Calculated properties

When monoclinic Ru4Hf3N7 [C2/m, monoclinic] is calculated with PBEsol (remark: without LO-TO splitting), the highest zone-center phonon is 647 cm⁻¹.
When MgPdGa [I4mm] is calculated with r²SCAN (remark: without LO-TO splitting), the highest zone-center phonon is 295 cm⁻¹.
We ran HSE06+D3(BJ) on C15H10O2 [P-1] (at 0.5 GPa) (remark: doubtful: the cell isn't fully relaxed; without LO-TO splitting) and found that its highest zone-center phonon is 3264 cm⁻¹.
We ran r²SCAN on tetragonal CdCuAgSiSe4 [I-4, tetragonal] (remark: without LO-TO splitting) and found that its highest zone-center phonon is 401 cm⁻¹.
We ran SevenNet-l3i5 (machine-learned potential) on orthorhombic Al2CuAg3 [Amm2, orthorhombic] (remark: without LO-TO splitting) and found that its highest zone-center phonon is 244 cm⁻¹.
We ran PBEsol on tetragonal Al3Ru4Nb [P4/mmm, tetragonal] (remark: without LO-TO splitting) and found that its highest zone-center phonon is 362 cm⁻¹.
We ran PBEsol on rhombohedral Mo2Ru2Nb3 [R-3m, rhombohedral] (remark: without LO-TO splitting) and found that its highest zone-center phonon is 236 cm⁻¹.
When rhombohedral Al5Nb [R32, rhombohedral] is calculated with MACE-MPA-0 (machine-learned potential) (remark: without LO-TO splitting), the highest zone-center phonon is 349 cm⁻¹.
We ran PBEsol on cubic AlFe2Re [F-43m, cubic] (remark: without LO-TO splitting) and found that its highest zone-center phonon is 371 cm⁻¹.
We ran HISS on tetragonal CuFeHf2 [P4/mmm, tetragonal] (remark: without LO-TO splitting) and found that its highest zone-center phonon is 233 cm⁻¹.
When triclinic C14H26PdO6 [P-1, triclinic] is calculated with rVV10 (remark: without LO-TO splitting), the highest zone-center phonon is 3435 cm⁻¹.
When Co5Pd2Ni5 [C2/m] is calculated with PET-OMat-S (machine-learned potential) (remark: without LO-TO splitting), the highest zone-center phonon is 262 cm⁻¹.
When tetragonal CS2 [P42/mnm, tetragonal] (at 1 GPa) is calculated with r2SCAN+rVV10 (remark: without LO-TO splitting), the highest zone-center phonon is 1537 cm⁻¹. In the lab, CS2 (Cmce) at ambient pressure shows a highest zone-centre phonon of 1530 cm⁻¹ (ATR infrared).
We ran MACE-MPA-0 (machine-learned potential) on rhombohedral Al3Ga4NAs6 [R3m, rhombohedral] (remark: without LO-TO splitting) and found that its highest zone-center phonon is 577 cm⁻¹.
We ran PET-OMat-S (machine-learned potential) on cubic Ga12V [Im-3, cubic] (remark: without LO-TO splitting) and found that its highest zone-center phonon is 186 cm⁻¹.
We ran rev-vdW-DF2 on monoclinic P2Te3 [C2/m, monoclinic] (remark: doubtful: it relaxed to a cell whose proportions differ from the given one's by over 8%; without LO-TO splitting) and found that its highest zone-center phonon is 288 cm⁻¹.
We ran PBEsol on tetragonal Ti2Sr2Sb2OF2 [I4/mmm, tetragonal] (remark: without LO-TO splitting) and found that its highest zone-center phonon is 503 cm⁻¹.
When C4H11NO2 [P21/c] is calculated with CHGNet 0.3.0+D3(BJ) (machine-learned potential) (remark: without LO-TO splitting), the highest zone-center phonon is 3333 cm⁻¹.
We ran PBEsol on cubic PuSi [Pm-3m, cubic] (remark: without LO-TO splitting) and found that its highest zone-center phonon is 221 cm⁻¹.
We ran PBEsol on tetragonal Al4NiPtRu2 [P4mm, tetragonal] (remark: without LO-TO splitting) and found that its highest zone-center phonon is 382 cm⁻¹.
When monoclinic Cd4S3Te [C2/m, monoclinic] is calculated with PET-OMat-S (machine-learned potential) (remark: without LO-TO splitting), the highest zone-center phonon is 225 cm⁻¹.
When tetragonal CoZrHfSi2 [I-4m2, tetragonal] is calculated with PBEsol (remark: without LO-TO splitting), the highest zone-center phonon is 512 cm⁻¹.
We ran PBEsol on gamma-Li3PO4 (+3% biaxial strain in the (010) plane, other dimensions held) (remark: without LO-TO splitting) and found that its highest zone-center phonon is 1098 cm⁻¹. When unstrained Li3PO4 (Pnma) is measured, the highest zone-centre phonon is 1153 cm⁻¹ (powder, infrared absorption).
We ran PBEsol on trigonal Sn4Pd3Co [P-3m1, trigonal] (remark: without LO-TO splitting) and found that its highest zone-center phonon is 237 cm⁻¹.